Computed values

With MACE-MPA-0 (machine-learned potential), we obtain for TmAg2In [Fm-3m] a longitudinal speed of sound in a polycrystal of 3.387 km/s, a transverse speed of sound in a polycrystal of 1.666 km/s and an elastic Debye temperature of 202.0 K.
With GW (G₀W₀@PBEsol), we obtain for β-trilithium antimonide (biaxial ε∥ = -2.4%, (111) plane) a computed smallest direct gap of 3.161 eV. When Li3Sb (Fm-3m) is measured, the smallest direct gap is 3.1 eV (film, optical).
Calculations on O3-sodium nickelate [R-3m] with SevenNet-l3i5 (machine-learned potential) yield a volume of 10 Å³ per atom. Experiment gives NaNiO2 (C2/m) a volume of 9.98 Å³/atom (diffraction).
Calculations on TiHfO4 [Pnc2] with PBEsol (remark: without LO-TO splitting) yield a highest zone-center phonon frequency of 799 cm⁻¹.
Calculations on MgCuO2 [P-6m2] with PBEsol yield a formation energy of -1.6 eV per atom.
With GFN1-xTB (tight binding), we obtain for SnGe3 [P-4m2] (ordered Pmm2 structure) an energy relative to the P-4m2 order of 0.000 meV/atom.
Calculations on La2RuAlO6 [Fm-3m] with PBE yield a density of states within about 0.2 eV of the Fermi level of 0.425 states/eV per atom.
With PET-MAD-S 1.6+D3(BJ) (machine-learned potential), we obtain for WMo3S4Se4 [P3m1] (+3% uniaxial strain along [11-20]) an energy relative to the unstrained cell of 9.458 meV/atom and a uniaxial stress, positive in tension of 5.250 GPa.
Calculations on Au2In3Sb [R3m] (biaxial ε∥ = -2.25%, (0001) plane) with PBE yield a density of states within about 0.2 eV of the Fermi level of 0.403 states/eV per atom and a mean in-plane stress, positive in tension of -1.292 GPa.
With LDA, we obtain for NbMoSn2S8 [Pmm2] a density of states within about 0.4 eV of the Fermi level of 0.446 states/eV per atom.
Calculations on Zn2STe [P3m1] with PBEsol (remark: doubtful: the gap is so narrow that the bands may be inverted) yield a hole mass (harmonic mean over directions) of 0.210 m_e.
Calculations on NaBiS2 (sodium bismuth disulfide) [P4/mmm] with PBEsol+D3 yield a computed band gap of 0.0 eV. As measured, NaBiS2 (alloy, Fm-3m) has a band gap of 1.4 eV (nanostructure, optical absorption).
With WC, we obtain for BaSrZr2O6 [P4/mmm] (P4/mmm-ordered, unlike-pair fraction 67%) (remark: doubtful: it includes the strain energy of another functional's geometry) an energy relative to the Fm-3m order of -1.521 meV/atom.
With LDA, we obtain for Ge3S2Te [I4/mmm] (remark: without LO-TO splitting) a highest zone-center phonon frequency of 185 cm⁻¹.
Calculations on Pb2ZrTiO6 (lead zirconate titanate 50/50) [Pmm2] with LAK (remark: doubtful: it includes the strain energy of another functional's geometry) yield a formation energy of -2.8 eV per atom.
With PBEsol, we obtain for Ti3Mo [Fm-3m] (remark: doubtful) a volume of 16 Å³ per atom.